crystal	symmetry	case	method	remark	calculated bandgap energy [eV]	measured
K	Im-3m	(111) surface, 16.6 Å film	PBEsol	-	0.00	bulk K (bcc, Im-3m): band gap = 0 eV (a metal, no gap)
Sb₄SeS₂Te₃	Cm	-	HSE06	doubtful: the step to a band edge, which was taken from another method's bands, may not hold here	0.00	-
ZnCaF₄	I4₁/a	(001) facet, thickness t = 8.2 Å	HSE06@PBE	-	7.52	-
Si₅Ge₃	P4̄3m	-	PBE	-	0.53	-
In₃SbAs₂	Cmc2₁	-	PBEsol	-	0.00	-
SrSbBr	Fdd2	(100) facet, thickness t = 3.7 Å	PBE0@PBE	doubtful: the cells may differ in a second way, such as a distortion that only some of them made, so their differences needn't come from the stated change	2.93	-
InPd₂CaSr	Cc	-	r2SCAN	-	0.00	-
YLaO₃	R32	(101̄0) facet, thickness t = 3.5 Å	r2SCAN	-	3.66	-
GaInAsP	I2₁2₁2₁	-	GW (G₀W₀@PBEsol)	-	1.00	-
MoWSe₄	Pmma	-	vdW-DF-cx	-	0.73	Mo0.5W0.5Se2 (monolayer, P63/mmc): optical gap = 1.65 eV (monolayer, 12 K, photoluminescence)
ZnSiO₃	Cm	-	PBE	-	1.14	-
MoSnSe₄	P2₁/m	-	revPBE	-	0.00	-
HgSnNP	P3m1	-	HSEsol	-	0.00	-
Cd₂MgO₃	P3̄m1	(101̄0) facet, thickness t = 5.6 Å	PBE0@PBE	-	2.55	-
FeNiB2	P21/m	(010) surface, 7.5 Å film	PBEsol	doubtful: the gap is so narrow that the bands may be crossed or inverted	0.07	-
Ga₂Al₃P₃As₂	Cm	-	LDA	-	1.48	-
Li2PdAl	F-43m	(110) surface, 10.8 Å film	PBEsol	-	0.00	-
SiGeC₂	-	nanosheet	PBE	-	2.29	-
MnP-type NiSi	Pnma	(100) facet, thickness t = 7.8 Å	vdW-DF-C09	-	0.00	bulk NiSi (Pnma): band gap = 0 eV (a metal, no gap)
Zn2SSe	P3m1	-	HSE06@PBE	-	2.42	-
CdGeO₃	R3̄c	(112̄0) facet, thickness t = 10.6 Å	LDA	doubtful: the cells may differ in a second way, such as a distortion that only some of them made, so their differences needn't come from the stated change	1.11	-
GaAl₂In₃P₃As₃	Cm	-	PBEsol+D3(BJ)	-	0.63	-
Na₂K₂H₄Se₃S	Cm	-	PBE0+D3(BJ)	-	4.24	-
SnO	Pmn2₁	nanosheet, 3L	PBE+D3	-	1.64	SnO (P4/nmm): optical gap = 4.2 eV (nanostructure, 1 layer, electron energy-loss onset)
Ge₇SnSi₂	Imm2	-	PBE0@PBE	-	1.27	-
AlGa₂P₃	Imm2	(010) facet, thickness t = 11.7 Å	r2SCAN+D3(BJ)	-	1.40	-
α-quartz SiO₂	P3₁21	(0001) facet, thickness t = 9.1 Å	PBE	-	3.80	bulk SiO2 (quartz, P3121): band gap = 9.0 eV (approximate)
Co	-	slab cut parallel to the (0001) plane, approximately 14 Å thick, with Ni on the outermost Co sites	r2SCAN	-	0.00	-
θ-TaN	P-6m2	-	HSE06	-	0.00	TaN (ε, hexagonal, P-62m): band gap = 0 eV (a metal, no gap)
ZnMgO₂	R3m	(112̄0) facet, thickness t = 8.1 Å	PBE+D3(BJ)	-	2.08	Mg0.5Zn0.5O (alloy): band gap = 4.5 eV (film)
Nb2W3S5Se5	Cm	sheet, 2 layers	optB88-vdW	-	0.00	-
KYF2I2	R3m	sheet, 2 layers	HSE06	-	0.00	-